rock salt NaI was studied in GW (G0W0@PBE), where its calculated E_g (direct) equals 5.805 eV. Experimentally, it has a band gap of 5.9 eV.
Within WC, tetragonal tantalum sulfide (TaS4) (space group P4/mcc) is found to have a ΔE_f of -0.66 eV/atom.
hexagonal potassium zinc phosphide (KZnP) (space group P63/mmc) (+2% biaxial strain in the (0001) plane) was studied in HSE06@PBE, where its calculated E_g (direct) equals 1.573 eV.
PbGeBi2 (space group R3m) was studied in PET-MAD-S 1.6 (machine-learned potential) (remark: doubtful: it relaxed to a cell whose proportions differ from the given one's by over 8%), where its ΔE_f equals 0.24 eV/atom.
CdHg4Te5 (space group I-4m2) was studied in PBE, where its volume equals 36.8 Å3/atom.
Within PBE+D3(BJ), WMoSe4 (space group Pmma) (-2% biaxial strain in the (100) plane) is found to have a lattice constant a of 12.84 Å, a lattice parameter b of 3.212 Å, a lattice constant c of 5.563 Å, a ρ_calc of 8.621 g/cm3, an avg. NN distance r_NN of 2.517 Å and a minimum distance from W to its nearest neighbors of 2.517 Å.
CrMoO6 (space group P21/m) was studied in rVV10, where its ΔE_f equals -1.89 eV/atom.
rhombohedral VTaLiNaO6 (space group R3) (+2.4% biaxial strain in the (11-20) plane) was studied in PBE, where its calculated E_g (direct) equals 2.149 eV.
monoclinic Mn2Cu3 intermetallic (space group C2/m) (+3% biaxial strain in the (001) plane) was studied in TPSS, where its density of states N(E) averaged over approximately E_F ± 0.2 eV equals 0.683 states/eV per atom, its spin polarisation near the Fermi level equals -39.69 % and its largest atomic spin magnetic moment equals 3.232 μ_B.
trigonal Sn3SSe2 (space group P-3m1) was studied in PBEsol+SOC, where its density of states N(E) averaged over approximately E_F ± 0.2 eV equals 0.433 states/eV per atom.
Within PBE+D3(BJ), orthorhombic SbB3N4 (space group Pmm2) is found to have a ρ_calc of 3.329 g/cm3, an avg. NN distance r_NN of 1.482 Å, a lattice constant a of 2.637 Å, a lattice parameter b of 6.454 Å, a lattice constant c of 6.160 Å and a mean bond length between the Sb site and its 3 nearest neighbours of 2.242 Å.
Within LDA, hexagonal lead mercury selenide (PbHgSe2) (space group P-6m2) is found to have a volume of 32.0 Å3/atom.
Within LDA, KMgSb (space group P4/nmm) (-4.5% biaxial strain in the (110) plane) is found to have a volume of 28.0 Å3/atom. Measurements on unstrained KMgSb (P4/nmm) find a volume of 31.65 Å³/atom (diffraction).
Within MACE-MPA-0 (machine-learned potential), trigonal Al2In4P3Sb3 (space group P3m1) (+2.25% uniaxial strain along [0001]) is found to have a volume of 29.4 Å3/atom.
Within LDA, Pb2TiSnO6 (space group P4/mmm) (remark: doubtful) is found to have a conduction-band effective mass of 0.68 m_e.
MgGeSb2 (space group Pna21) was studied in PBE, where its volume equals 32.4 Å3/atom.
orthorhombic AuCuAl4 intermetallic (space group Cccm) (+2.4% uniaxial strain along [100]) was studied in PBEsol, where its lattice constant a equals 5.155 Å, its lattice parameter b equals 8.660 Å, its lattice constant c equals 8.566 Å, its ρ_calc equals 6.398 g/cm3, its avg. NN distance r_NN equals 2.600 Å and its minimum distance from Cu to its nearest neighbors equals 2.578 Å.
Within PET-OMat-S (machine-learned potential), tetragonal vanadium cobalt silicide (VCoSi2) (space group P4/mmm) is found to have a volume of 11.8 Å3/atom.
trigonal TiSi5C6 (space group P3m1) (+1% uniaxial strain along [11-20]) was studied in PBEsol, where its strain energy per atom equals 1.234 meV atom⁻¹ and its uniaxial tensile stress (negative in compression) equals 3.869 GPa.
triclinic potassium silver cobalt oxide (KAgCoO2) (space group P-1) was studied in PBE+U, where its ΔE_f equals -1.03 eV/atom.
Within GLLB-SC, trigonal ordered MoSe0.25Te1.75 (space group P3m1) is found to have a calculated band-gap energy of 0.70 eV.
trigonal ZnSiN2 (space group P3m1) (at 3 GPa) was studied in PBE (remark: without LO-TO splitting), where its ω_max(Γ) equals 1001 cm^-1.
Within HSE06, trigonal zirconium hafnium oxide (Zr2HfO6) (space group P-3m1) (at 10 GPa) is found to have a calculated E_g (direct) of 5.427 eV.
niccolite (NiAs) (+2% biaxial strain in the (10-10) plane, other dimensions held) was studied in PBEsol, where its density of states N(E) averaged over approximately E_F ± 0.2 eV equals 0.594 states/eV per atom, its Fermi velocity averaged over the Fermi surface equals 5.313 10⁵ m/s, its strain energy per atom equals 10.56 meV atom⁻¹ and its average in-plane stress (σ_xx + σ_yy)/2 (tensile > 0) equals 5.897 GPa.
monoclinic ordered Ge0.5Si1.5C3 (space group Cm) (+2.4% biaxial strain in the (010) plane) was studied in PBE+D3, where its density of states N(E) averaged over approximately E_F ± 0.2 eV equals 0.159 states/eV per atom.
Within PBE, V9Cr3B8 (space group P2/m) is found to have a magnetic moment per atom of 0.00 μ_B/atom.
orthorhombic silver thallium vanadium oxide (Ag2TlVO4) (space group Pmn21) was studied in r²SCAN, where its magnetic moment per atom equals 0.00 μ_B/atom.
Within PBE+D3(BJ), SnTe2 (space group P63mc) (remark: doubtful) is found to have a density of states N(E) averaged over approximately E_F ± 0.2 eV of 0.521 states/eV per atom.
Within PET-MAD-S 1.6 (machine-learned potential), rhombohedral In5Sn intermetallic (space group R32) (remark: without LO-TO splitting) is found to have an ω_max(Γ) of 109 cm^-1.
pyrite-type MgTe2 (space group Pa-3) was studied in PBE, where its lowest ω_opt(Γ) (< 0 if imaginary) equals 55.30 cm^-1.
Within PBE, monoclinic AuCuSn2 intermetallic (space group C2/m) is found to have a density of states N(E) averaged over approximately E_F ± 0.4 eV of 0.370 states/eV per atom.
Within PBE, 8H-SiC (+1.6% uniaxial strain along [1-100]) is found to have a conduction-band effective mass of 0.38 m_e. Experimentally, unstrained SiC (α, wurtzite, P63mc) has an electron mass of 0.6 m_e.